Simulation summary

formula	symmetry	case	functional	result	experiment
Ge3 Ni4 Sn1	Pmn21	interstitial carbon atom	r2SCAN	binding energy of one added C atom -3.20 eV; volume that one added C atom takes up 12.0 Å³; change of the cell's net moment with one C atom added 0.00 μB	-
N3 O1 Y4	Pm-3m	-	r²SCAN+rVV10	net moment 0.00 μB per atom	-
Al1 Cu4 Y1	Cmmm	-	r2SCAN	density 6.80 g/cm³; energy above competing phases -8 meV/atom; cohesive energy 4.21 eV/atom; states at Fermi level 0.46 per eV per atom	-
BaHfN2	P4/nmm	-	HSE06	calculated least direct gap 2.32 eV	smallest direct gap 2.18 eV (298 K, diffuse reflectance)
TiC/HfO2/SiO2 (t_HfO2 = 1.2 nm, t_SiO2 = 0.4 nm, O plane with 3 C, contact plane with 4 Ta)	-	-	PBEsol	work of separation 8.45 J/m²	-
Ag1 Li5 O3	C2/m	-	DD-r²SCANH with spin-orbit coupling	calculated band gap 4.65 eV	-
B2 Hg3 O6	R-3c	-	r2SCAN	energy of formation -1.42 eV per atom	-
complex of NV⁻ and a pair of side-position Ge impurities in diamond at an applied strain of (−2, +2, +2)%	-	-	PBE (216 sites)	zero-field splitting D 2623 MHz; dipolar coupling b of ¹³C at C1 24.0 MHz	-